How well do first-principles methods describe CsLiN2H4S2O6 (P-1)?

### Volume
| source | value | notes |
|---|---|---|
| DFT-r2SCAN | 12.7 Å³/atom | calculated |
| lab | 12.56 Å³/atom | diffraction |